compound & symmetry & case & functional & remark & result & measured \\
\hline
tetragonal RhZn2Ga & P4/mmm, tetragonal & - & DFT-r2SCAN & - & volumetric mass density 9.178 g/cm³; average nearest-neighbor distance 2.655 Å; lattice parameter a 3.755 Å; lattice parameter c 3.893 Å; average of the 12 shortest interatomic distances from the Zn site 2.688 Å & - \\
tetragonal TiNbGe & I4/mmm, tetragonal & - & DFT-r2SCAN & - & volumetric mass density 6.964 g/cm³; average nearest-neighbor distance 2.626 Å; lattice parameter a 3.774 Å; lattice parameter c 14.29 Å; closest interatomic contact involving niobium 2.668 Å & - \\
hexagonal LiBaP & P6_3/mmc, hexagonal & - & DFT-r2SCAN & - & volumetric mass density 3.790 g/cm³; average nearest-neighbor distance 2.867 Å; lattice parameter a 4.509 Å; lattice parameter c 8.722 Å; average of the 3 shortest interatomic distances from the P site 2.603 Å & a = 4.5, c = 8.605 Å (diffraction cell quoted from ICSD 416890) \\
trigonal HfV5 & P-3m1, trigonal & - & DFT-r2SCAN & - & volumetric mass density 8.155 g/cm³; average nearest-neighbor distance 2.589 Å; lattice parameter a 4.277 Å; lattice parameter c 5.568 Å; average of the 8 shortest interatomic distances from the Hf site 2.742 Å & - \\
tetragonal Ta8Al2SiGe & P422, tetragonal & - & DFT-r2SCAN & - & volumetric mass density 13.30 g/cm³; average nearest-neighbor distance 2.613 Å; lattice parameter a 6.270 Å; lattice parameter c 5.089 Å; average nearest-neighbor distance around Si (CN = 10) 2.627 Å; average nearest-neighbor distance around Ge (CN = 10) 2.677 Å & - \\
SrZrSi2O7 & Cmcm & - & DFT-r2SCAN & - & volumetric mass density 4.008 g/cm³; average nearest-neighbor distance 1.733 Å; lattice parameter a 5.503 Å; unit-cell parameter b 14.47 Å; lattice parameter c 7.221 Å; Zr-site bond distance averaged over the first neighbor shell 1.834 Å & - \\
tetragonal Pt3Zn & I4/mmm, tetragonal & - & DFT-r2SCAN & - & volumetric mass density 18.16 g/cm³; average nearest-neighbor distance 2.750 Å; lattice parameter a 3.934 Å; lattice parameter c 7.689 Å; average of the 12 shortest interatomic distances from the Pt site 2.761 Å & - \\
monoclinic Ca2ZnH3O3F3 & Cm, monoclinic & - & DFT-r2SCAN & - & volumetric mass density 2.832 g/cm³; average nearest-neighbor distance 1.474 Å; lattice parameter a 5.958 Å; unit-cell parameter b 10.25 Å; lattice parameter c 5.268 Å; conventional unit cell angle β 112.5 ° & - \\
rhombohedral KCa2InCl6 & R3, rhombohedral & - & DFT-r2SCAN & - & volumetric mass density 2.493 g/cm³; average nearest-neighbor distance 2.806 Å; lattice parameter a 7.487 Å; lattice parameter c 18.39 Å; Cl-site bond distance averaged over the first neighbor shell 2.884 Å & - \\
cubic Ba2RuTlO6 & Fm-3m, cubic & - & DFT-HSE06 & not the ground state & volumetric mass density 7.848 g/cm³; average nearest-neighbor distance 2.168 Å; lattice parameter a 8.302 Å; average of the 6 shortest interatomic distances from the Tl site 2.209 Å & - \\
tetragonal Zr3ScAg4 & I4mm, tetragonal & - & DFT-r2SCAN & - & volumetric mass density 7.798 g/cm³; average nearest-neighbor distance 2.905 Å; lattice parameter a 4.908 Å; lattice parameter c 13.26 Å; average of the 14 shortest interatomic distances from the Ag site 3.126 Å & - \\
trigonal Ca2CoZnO2Se2 & P3m1, trigonal & - & DFT-HSE06 & not the ground state & volumetric mass density 4.355 g/cm³; average nearest-neighbor distance 2.137 Å; lattice parameter a 3.870 Å; lattice parameter c 11.60 Å; average of the 3 shortest interatomic distances from the Ca site 2.321 Å & - \\
tetragonal zinc gallium sulfide & P-42m, tetragonal & - & DFT-HSE06 & - & volumetric mass density 3.762 g/cm³; average nearest-neighbor distance 2.303 Å; lattice parameter a 5.203 Å; lattice parameter c 5.431 Å; average of the 3 shortest interatomic distances from the S site 2.313 Å & ZnGa2S4 (phase not stated): density 3.8 g/cm³ (defect chalcopyrite structure uncertain) \\
tetragonal niobium digermanide & I4/mmm, tetragonal & - & DFT-r2SCAN & - & volumetric mass density 8.106 g/cm³; average nearest-neighbor distance 2.770 Å; lattice parameter a 3.387 Å; lattice parameter c 8.506 Å; average of the 10 shortest interatomic distances from the Nb site 2.788 Å & NbGe2 (CrSi2 type, P6222): density 8.295 g/cm³ (X-ray density) \\
Ag2HgSiS2Te2 & Fmm2 & - & DFT-r2SCAN & - & volumetric mass density 5.815 g/cm³; average nearest-neighbor distance 2.404 Å; lattice parameter a 8.584 Å; unit-cell parameter b 8.705 Å; lattice parameter c 11.68 Å; average of the 4 shortest interatomic distances from the Si site 2.330 Å & - \\
tetragonal CoPdNi2 & P4/mmm, tetragonal & - & DFT-r2SCAN & - & volumetric mass density 9.844 g/cm³; average nearest-neighbor distance 2.561 Å; lattice parameter a 3.636 Å; lattice parameter c 3.608 Å; average of the 12 shortest interatomic distances from the Co site 2.564 Å & - \\
orthorhombic BaAl & Cmcm, orthorhombic & - & DFT-PBEsol & - & volumetric mass density 3.826 g/cm³; average nearest-neighbor distance 3.056 Å; lattice parameter a 5.299 Å; unit-cell parameter b 11.61 Å; lattice parameter c 4.635 Å; average of the 7 shortest interatomic distances from the Ba site 3.608 Å & BaAl (phase not stated): density 3.924 g/cm³ (X-ray density) \\
tetragonal FrGaO2 & I-42d, tetragonal & - & DFT-PBEsol & - & volumetric mass density 7.440 g/cm³; average nearest-neighbor distance 2.172 Å; lattice parameter a 5.950 Å; lattice parameter c 8.190 Å; average of the 4 shortest interatomic distances from the Ga site 1.856 Å & - \\
hexagonal Y2TeSeH2 & P-6m2, hexagonal & - & DFT-r2SCAN & - & volumetric mass density 5.904 g/cm³; average nearest-neighbor distance 2.521 Å; lattice parameter a 3.919 Å; lattice parameter c 8.168 Å; average of the 3 shortest interatomic distances from the Y site 2.263 Å & - \\
AgLaPt & P4/nmm & - & DFT-r2SCAN & - & volumetric mass density 10.75 g/cm³; average nearest-neighbor distance 2.961 Å; lattice parameter a 4.150 Å; lattice parameter c 7.924 Å; average of the 8 shortest interatomic distances from the Ag site 2.954 Å & - \\
C15 TiCo2 & - & (110)-plane biaxial strain: +2% & DFT-r2SCAN & - & volumetric mass density 7.542 g/cm³; average nearest-neighbor distance 2.452 Å; smallest first-neighbour distance of titanium 2.711 Å; longest center-to-vertex distance in the Ti coordination polyhedron 2.894 Å; relative change in the (110) interplanar spacing -1.433 % & - \\
A-type yttrium sesquioxide & - & - & DFT-r2SCAN & - & volumetric mass density 5.541 g/cm³; average nearest-neighbor distance 2.270 Å; lattice parameter a 3.656 Å; lattice parameter c 5.847 Å; average nearest-neighbor distance around Y (CN = 7) 2.373 Å & Y2O3 (cubic, Mn2O3 type, Ia-3): density 5.01 g/cm³ (X-ray cell dimensions) \\
trigonal TiTa2V3N6 & P3m1, trigonal & - & DFT-r2SCAN & - & volumetric mass density 9.406 g/cm³; average nearest-neighbor distance 2.113 Å; lattice parameter a 2.839 Å; lattice parameter c 16.35 Å; average of the 6 shortest interatomic distances from the V site 2.092 Å & - \\
trigonal VW2 & P-3m1, trigonal & - & DFT-r2SCAN & - & volumetric mass density 15.44 g/cm³; average nearest-neighbor distance 2.685 Å; lattice parameter a 4.380 Å; lattice parameter c 2.709 Å; average of the 8 shortest interatomic distances from the W site 2.692 Å & - \\